Computed values

hexagonal Ca5Sb3H (P63/mcm, No. 193), non-spin-polarized by HSE06 → calculated minimum direct band gap 0.49 eV, volumetric mass density 3.90 g/cc
YInSb2O8 (P2/c) by HSE06 → calculated minimum direct band gap 3.68 eV, calculated SOC-corrected band gap 3.63 eV, volumetric mass density 6.44 g/cc, energy relative to the most stable decomposition products 16 meV/atom
defect chalcopyrite cadmium indium telluride by HSE06 → calculated minimum direct band gap 1.67 eV, calculated SOC-corrected band gap 1.36 eV; vs measured: smallest direct gap 1.25 eV, band gap 1.15 eV (indirect)
Li2GeI4 (Fmm2) by HSE06 → calculated minimum direct band gap 1.96 eV, calculated SOC-corrected band gap 1.84 eV
orthorhombic KCuHfTeS2 (Cmcm, No. 63) by HSE06 → calculated minimum direct band gap 0.48 eV
KTaO2(OH)2 (P31m) by r²SCAN → calculated minimum direct band gap 4.30 eV
monoclinic AgNO3·H2O (C2, No. 5) by r2SCAN+rVV10 → calculated minimum direct band gap 2.38 eV
hexagonal Sr3Hf3O6(BO3)2 (P-62m, No. 189) by HSE06 → calculated minimum direct band gap 5.21 eV
Sc2CO (R-3m) by HSE06 → calculated minimum direct band gap 1.98 eV
rhombohedral germanium monotelluride by HSE06 → calculated minimum direct band gap 1.09 eV
orthorhombic KBeB2N3 (Cmcm, No. 63) by HSE06 → calculated minimum direct band gap 2.91 eV, volumetric mass density 2.01 g/cc, energy relative to the most stable decomposition products -95 meV/atom
monoclinic KSbP2S6 (P21, No. 4) by HSE06 → calculated minimum direct band gap 3.25 eV; vs measured: optical gap 2.9 eV (give or take 0.1, at room temperature, by diffuse reflectance, on a powder)
orthorhombic SnIF (Ama2, No. 40) by r²SCAN → calculated minimum direct band gap 2.54 eV
LiLaO(OH)2 (Fmmm) by HSE06 → calculated minimum direct band gap 4.83 eV, volumetric mass density 3.85 g/cc
orthorhombic Ni2MnO4 (Cmmm, No. 65) by r²SCAN → calculated minimum direct band gap 1.69 eV
AgSiF5 (I-4) by HSE06 → calculated minimum direct band gap 5.08 eV
1T-zirconium(IV) sulfide by r2SCAN+rVV10 → calculated minimum direct band gap 1.80 eV
KH2PO4 (Fdd2) by HSE06 → calculated minimum direct band gap 7.42 eV; vs measured: KH2PO4 (I-42d): band gap 6.95 eV (298 K)
CuInTe2 (I-42d) by HSE06 → calculated minimum direct band gap 0.88 eV; vs measured: band gap 0.95 eV (chalcopyrite, 298 K)
tetragonal SrAcAlO4 (I4mm, No. 107) by PBEsol → calculated minimum direct band gap 3.30 eV
triclinic Hg3TiMoO2F8 (P-1, No. 2) by HSE06 → calculated minimum direct band gap 3.24 eV
trigonal Ca3TeBr4 (P-3m1, No. 164) by HSE06 → calculated minimum direct band gap 3.95 eV
monoclinic rubidium hexachloroantimonate(V) (RbSbCl6) (C2/c, No. 15) by HSE06 → calculated minimum direct band gap 3.41 eV
orthorhombic lead palladium oxide (PbPdO2) (Imma, No. 74) by HSE06 → calculated minimum direct band gap 1.59 eV
monoclinic potassium hydrogen sulfide (KHS) (P21/m, No. 11) by HSE06 → calculated minimum direct band gap 4.52 eV
orthorhombic RbAuO2 (Cmcm, No. 63) by HSE06 → calculated minimum direct band gap 3.86 eV, volumetric mass density 5.90 g/cc, energy relative to the most stable decomposition products -113 meV/atom; vs measured: density 6.2 g/cm³ (KCuO2 type, X-ray diffraction)
tetragonal Al2TeS4 (P42/mnm, No. 136) by HSE06 → calculated minimum direct band gap 3.32 eV
AgNbCl6 (P312) by HSE06 → calculated minimum direct band gap 2.33 eV
tetragonal NaAlS2 (I-42d, No. 122) by HSE06 → calculated minimum direct band gap 4.78 eV
Pb3Te2I2 (R-3m) by HSE06 → calculated minimum direct band gap 1.66 eV
cesium bismuth bromide perovskite by HSE06+D3 → calculated minimum direct band gap 3.14 eV, volumetric mass density 4.90 g/cc, energy relative to the most stable decomposition products -16 meV/atom; vs measured: optical gap 2.66 eV (powder, diffuse reflectance), density 4.65 g/cm³
stannite Cu2CdSiTe4 by HSE06 → calculated minimum direct band gap 1.28 eV